Calculated properties

crystal	space group	case	experimental value	functional	remark	V/N [Å³ per atom]
ordered Mg$_{0.25}$Zn$_{0.75}$O	P3m1	-1.2% isotropic strain within the (0001) plane	-	rigid-ion Morse (force field)	-	11.6
W4MoN5	P-6m2	-	-	GGA-PBEsol	-	10.0
Zr5CuPb3	P63/mcm	at 1 GPa	-	EAM (force field)	doubtful: it relaxed to a cell whose proportions differ from the given one's by over 8%	25.9
Ca$_{2}$TiGeN$_{4}$	I$\bar{4}$	-1% isotropic strain within the (001) plane	-	GGA-PBEsol	-	13.7
zinc-blende ZnSe	F-43m	-	volume 22.55 Å³/atom (diffraction)	rSCAN	-	22.7
cubic BAs	F$\bar{4}$3m	-	volume 13.63 Å³/atom (diffraction)	SevenNet-0 (machine-learned potential)	-	14.0
Li$_{2}$SrTaNbO$_{7}$	P4/mmm	-	-	MACE-MPA-0 (machine-learned potential)	-	12.4
MgCuF$_{3}$	P2/m	-	-	PET-MAD-S 1.6 (machine-learned potential)	-	12.3
LaOCl	P4/nmm	-	volume 19.46 Å³/atom (diffraction)	GGA-PBEsol	-	18.9
BaMoP2O8	C2/m	-1% biaxial strain in the (001) plane	unstrained BaMoP2O8 (C2/m): volume 14.06 Å³/atom (diffraction)	GGA-PBEsol	-	14.1
ordered SnS$_{0.5}$Te$_{0.5}$	Cm	uniaxially strained by -2% along [100]	-	PET-MAD-S 1.6 (machine-learned potential)	-	29.0
ordered In$_{0.5}$Ga$_{0.5}$S$_{0.125}$Se$_{0.875}$	Pm	-	-	PBE+D3(BJ)	-	26.5
In	I41/amd	-	In (I4/mmm): volume 26.02 Å³/atom (diffraction)	r²SCAN	-	27.4
CaZrO2F2	R3m	-	-	SevenNet-0 (machine-learned potential)	-	12.8
Pb3S2Se	I4/mmm	+1% uniaxial strain along [001]	-	PET-OMAD-S (machine-learned potential)	-	26.9
Ga2Al2AsP3	Fmm2	+2% uniaxial strain along [010]	-	SevenNet-l3i5 (machine-learned potential)	-	21.6
Mg2SSe	P-4m2	+0.8% uniaxial strain along [001]	-	LDA	-	24.1
C54 TiSi2	Fddd	+1% uniaxial strain along [001]	unstrained TiSi2 (Fddd): volume 14.14 Å³/atom (diffraction)	GGA-PBEsol	-	13.9
SnS$_{2}$	Fd$\bar{3}$m	uniaxially strained by +2% along [110]	-	r²SCAN	-	23.9
ordered Ti$_{1.5}$Hf$_{1.5}$N$_{4}$	Imm2	-	-	r²SCAN	-	12.1
ordered SrZr$_{0.5}$Ti$_{0.5}$O$_{3}$	Amm2	-	-	MACE-MPA-0 (machine-learned potential)	-	13.6
IrCo$_{2}$	P3m1	-1% isotropic strain within the (0001) plane	-	GGA-PBE	-	12.2
Al$_{2}$YLuO$_{6}$	Pm	-	-	MACE-MPA-0 (machine-learned potential)	-	11.7
L12 LuAl$_{3}$	-	-	-	LDA	-	17.3
V$_{3}$PtSi$_{4}$	Pm	-	-	PET-OMat-S (machine-learned potential)	-	13.6
ordered K$_{0.5}$Rb$_{0.5}$MnF$_{3}$	Fm$\bar{3}$m	-	-	CHGNet 0.3.0+D3(BJ) (machine-learned potential)	-	15.4
PdCoAl$_{4}$	R$\bar{3}$m	at 10 GPa	-	PET-MAD-S 1.6 (machine-learned potential)	-	14.9
YCo$_{5}$	P6/mmm	-	volume 14.06 Å³/atom (diffraction)	GGA-PBEsol	-	13.1
ordered Cd$_{0.25}$Zn$_{0.75}$O	Amm2	-0.5% isotropic strain within the (001) plane	-	GGA-PBE	-	13.5
NaAgPdH$_{4}$	I$\bar{4}$m2	-	-	GGA-PBE	-	11.7
InSb	Pmmn	-	InSb (F-43m): volume 33.85 Å³/atom (diffraction)	GGA-PBE	-	28.2
TaWMoN3	R3	-0.75% biaxial strain in the (0001) plane	-	PET-MAD-S 1.6 (machine-learned potential)	-	10.2